Computed values

According to DFT-PBE, monoclinic Ni4PtCo3Si4 (Pm) has a formation energy of -0.5 eV atom⁻¹.

According to mBJ, CdSnSiGeO7 (P1) (remark: doubtful) has a hole effective mass m_h* harmonically averaged over directions of 2.250 m₀.

At the DFT-r2SCAN level, Cd2SnO4 (Fd-3m) shows a Hill-averaged shear modulus G_H of 40.70 GPa, a polycrystalline Young's modulus (Hill) of 111.8 GPa, a C11 of 191.2 GPa, a C12 of 125.2 GPa and a C44 of 46.82 GPa.

At the PET-OMAD-S (machine-learned potential) level, monoclinic TaSi2CGe2 (Cm) (remark: without LO-TO splitting) shows a top zone-centre optical mode of 812 cm^-1.

At the GFN1-xTB (tight binding) level, tetragonal Si2CGe (P-4m2) (biaxially strained by -1% in the (001) plane) shows a N(E) within ~0.2 eV of E_F of 0.122 states/eV per atom, a strain energy of 2.251 meV atom⁻¹ and a mean biaxial stress (tension positive) of -2.092 GPa.

According to DFT-PBEsol, rhombohedral Ru4GeSi3 (R3) (biaxially strained by +1.5% in the (0001) plane) has a calculated direct band gap of 0.269 eV.

At the EAM (force field) level, orthorhombic MoW (Ama2) shows a mean atomic volume of 17 Å³/atom.

At the DFT-PBEsol level, orthorhombic SnMoO4 (Cmmm) shows a magnetic moment of 0.0 μB per atom.

According to DFT-PBE, trigonal BaSb2O6 (P-31m) (biaxially strained by +2.4% in the (0001) plane) has a lattice parameter a of 5.520 Å, a c of 5.721 Å, a calculated density of 5.245 g/cm^3, an avg. NN distance r_NN of 2.126 Å, a shortest Ba–neighbor distance in the first coordination shell of 2.758 Å and a maximum first-shell bond length around barium of 2.758 Å. In experiments on unstrained BaSb2O6 (P-31m), a = 5.304, c = 5.76 Å (lower of two quoted experimental values).

According to DFT-r2SCAN, orthorhombic BiY3O4Se2 (Amm2) (biaxially strained by -1% in the (010) plane) has a hole effective mass m_h* harmonically averaged over directions of 0.654 m₀, a strain energy of 2.250 meV atom⁻¹ and a mean biaxial stress (tension positive) of -1.863 GPa.

According to DFT-PBEsol, trigonal RuZrHfPb3O9 (P3m1) has a N(E) within ~0.4 eV of E_F of 0.228 states/eV per atom, a near-E_F spin polarization of -69.06 % and a maximum site-projected spin moment of 1.364 μ_B.

According to DFT-PBEsol, Ba2SrIrO6 (Fm-3m) (-1% uniaxial strain along [001]) (remark: not the ground state) has a maximum site-projected spin moment of 0.000 μ_B, a strain energy of 1.286 meV atom⁻¹ and a σ (uniaxial, tension positive) of -2.225 GPa.

At the LAK level, cubic PtCo (Pm-3m) shows a mean atomic volume of 14 Å³/atom. In experiments on PtCo (P4/mmm), the volume is 13.34 Å³/atom (diffraction).

According to DFT-PBE, orthorhombic PbSi2Ge3 (C2221) has a formation energy of 0.2 eV atom⁻¹.

According to DFT-HSE06, trigonal ZnBeO2 (P3m1) has a calculated direct band gap of 2.715 eV.

At the DFT (LDA) level, orthorhombic P2Te3 (Pnma) (biaxially strained by -2% in the (100) plane) shows a calculated E_g of 0.0 eV.

At the LAK level, trigonal VSiC2 (P3m1) (at the lattice parameters of NbSiC2) shows a N(E) within ~0.4 eV of E_F of 0.367 states/eV per atom.

According to DFT-PBE, tetragonal Pd2BaPSb (P4mm) (biaxially strained by +1% in the (001) plane) has a N(E) within ~0.2 eV of E_F of 0.314 states/eV per atom, a strain energy of 1.581 meV atom⁻¹ and a mean biaxial stress (tension positive) of 1.134 GPa.

According to PET-OMat-S (machine-learned potential), SnSi5Ge6 (P3m1) (+1.5% biaxial strain in the (0001) plane) has a mean atomic volume of 24 Å³/atom.

According to revTPSS, WTeMoO9 (P2/m) (remark: doubtful: it includes the strain energy of another functional's geometry) has a formation energy of -1.5 eV atom⁻¹.

At the DFT-PBE level, rhombohedral MoWN (R3m) (at the lattice parameters of TaMoN) shows a N(E) within ~0.2 eV of E_F of 0.604 states/eV per atom, a Fermi velocity averaged over the Fermi surface of 3.718 10⁵ m/s, an isotropically averaged Drude plasma energy of 4.322 eV, an intraband plasma energy for polarisation parallel to the basal plane of 4.622 eV, a ħω_p,c of 3.649 eV and an orientationally averaged ρλ figure of merit of 11.06 10⁻¹⁶ Ω m².

According to DFT-PBE, CuPt-ordered Ga2PAs (R3m) (+1.5% biaxial strain in the (0001) plane) has a lowest zone-center optical phonon frequency (negative if imaginary) of 69.79 cm^-1.

At the AM05 level, Ir2Sb (Fm-3m) shows a formation energy of 0.2 eV atom⁻¹.

According to revPBE, trigonal Cu3CdO4 (P3m1) has a N(E) within ~0.2 eV of E_F of 0.978 states/eV per atom, a near-E_F spin polarization of -24.05 % and a maximum site-projected spin moment of 0.390 μ_B.

At the DFT (LDA) level, hexagonal MoP (P-6m2) (biaxially strained by -2.25% in the (0001) plane) shows a lowest zone-center optical phonon frequency (negative if imaginary) of 430.3 cm^-1.

According to DFT-PBEsol, orthorhombic ZnBe3O4 (Amm2) (+0.75% strain applied along the [010] axis) has a hole effective mass m_h* harmonically averaged over directions of 1.301 m₀.

According to DFT (LDA), β-GaSe (P63/mmc) (at 1.5 GPa) has a hole effective mass m_h* harmonically averaged over directions of 0.184 m₀. When GaSe (hexagonal, P63/mmc) at ambient pressure is measured, the hole mass is 0.2 m_e (along c).

At the DFT-r2SCAN level, cubic HfO2 (Fm-3m) shows a formation energy of -3.8 eV atom⁻¹. When HfO2 (phase not stated) is measured, the formation enthalpy is -1146 kJ/mol.

According to DFT-PBEsol, an atomically thin sheet of SiP (at the lattice parameters of GeP) has a calculated direct band gap of 1.593 eV.

At the DFT-PBEsol level, orthorhombic ZrHfN (Cmmm) shows a maximum first-shell bond length around zirconium of 2.250 Å.

According to DFT-PBEsol, tetragonal NbZrPb2O6 (P4/mmm) (+3% axial strain along [110] at fixed cross-section) has a calculated E_g of 0.0 eV.

At the DFT-PBEsol level, MgCu2 (Fd-3m) (remark: without LO-TO splitting) shows a top zone-centre optical mode of 314 cm^-1.